DFT results

In experiments on LaOBr (P4/nmm), the volume is 21.07 Å³/atom (diffraction). Within HSE, tetragonal LaOBr (P4/nmm) is found to have a mean atomic volume of 23.0 A^3/atom. Measurements on ZrSiO4 (I41/amd) find an electronic permittivity of 3.84 (zircon, above 10^12 Hz). Within GGA-PBEsol, tetragonal ZrSiO$_{4}$ (I4$_{1}$/amd) (with r2SCAN cell and atomic positions) (remark: on the structure from r²SCAN) is found to have an ε$_{∞}$ of 4.20. orthorhombic Ruddlesden–Popper La$_{4}$Ni$_{3}$O$_{10}$ (Cmce) was studied in HSEsol, where its formation energy per atom equals -2.68 eV per atom. K3SmGa3B12S12I (P6322) was studied in r²SCAN, where its formation energy per atom equals -0.94 eV per atom. As measured, Fe4N (P-43m) has a volume of 10.89 Å³/atom (diffraction). γ′-Fe$_{4}$N (Pm-3m) was studied in B3LYP, where its mean atomic volume equals 11.5 A^3/atom. When Cs3Bi2Br9 (P-3m1) is measured, the band gap is 2.54 eV (undoped). Within G0W0@r2SCAN, plus r2SCAN's shift by spin-orbit coupling, trigonal Cs$_{3}$Bi$_{2}$Br$_{9}$ (P-3m1) (r2SCAN+rVV10 optimized structure) is found to have a calculated minimum vertical gap between the valence and conduction bands of 3.39 eV. B19 TiPd (Pmma) was studied in HSE, where its site-resolved spin magnetic moment of Ti equals 0.60 Bohr magnetons. Within r²SCAN, orthorhombic Re$_{2}$O$_{7}$ (P2$_{1}$2$_{1}$2$_{1}$) is found to have a calculated minimum vertical gap between the valence and conduction bands of 3.21 eV. When Mo2BC (Cmcm) is measured, the Young's modulus is 460 GPa (orthorhombic). Within revPBE, orthorhombic Mo$_{2}$BC (Cmcm) is found to have an orientation-averaged shear modulus G of 183 GPa, an E (polycrystalline average) of 458 GPa, a polycrystalline Poisson's ratio ν of 0.253, a C$_{11}$ of 512 GPa, a C$_{12}$ of 199 GPa and a C$_{13}$ of 207 GPa. tetragonal TbB$_{4}$ (P4/mbm) was studied in HSE06+D3, where its orientation-averaged shear modulus G equals 167 GPa, its E (polycrystalline average) equals 391 GPa, its polycrystalline Poisson's ratio ν equals 0.170, its C$_{11}$ equals 499 GPa, its C$_{12}$ equals 79.4 GPa and its C$_{13}$ equals 33.1 GPa. Measurements on PrPt (Cmcm) find a formation enthalpy of -1.072 eV/atom (298 K, high temperature calorimetry). orthorhombic PrPt (Pnma) was studied in GGA-PBE, where its formation energy per atom equals -1.09 eV per atom. rhombohedral LiSn$_{2}$As$_{2}$ (R-3m) was studied in rev-vdW-DF2, where its formation energy per atom equals -0.28 eV per atom. Measurements on HgIn2Se4 (I-4) find a band gap of 1.58 eV (experimental column of Table 2). tetragonal HgIn$_{2}$Se$_{4}$ (I-4) was studied in r2SCAN+rVV10, corrected for spin-orbit coupling, where its calculated VBM–CBM gap equals 0.88 eV. In the lab, Ge (Fd-3m) shows a volume of 22.63 Å³/atom (298 K, diffraction). Within r2SCAN-L, diamond-cubic Ge is found to have a mean atomic volume of 23.3 A^3/atom. Within r2SCAN+rVV10, orthorhombic Cs$_{2}$Hg$_{3}$S$_{4}$ (Ibam) is found to have an atomisation energy per atom of 2.54 eV per atom. In experiments on Ti2AlC (P63/mmc), the shear modulus is 119 GPa (polycrystal, 298 K, resonant ultrasound spectroscopy), the Young's modulus is 278 GPa (MAX phase, hexagonal) and the Poisson's ratio is 0.19 (polycrystal, ultrasonic speeds of sound). Ti2AlC MAX phase (P63/mmc) was studied in r2SCANh, where its orientation-averaged shear modulus G equals 128 GPa, its E (polycrystalline average) equals 299 GPa, its polycrystalline Poisson's ratio ν equals 0.171, its C$_{11}$ equals 336 GPa, its C$_{12}$ equals 71.8 GPa and its C$_{13}$ equals 61.2 GPa.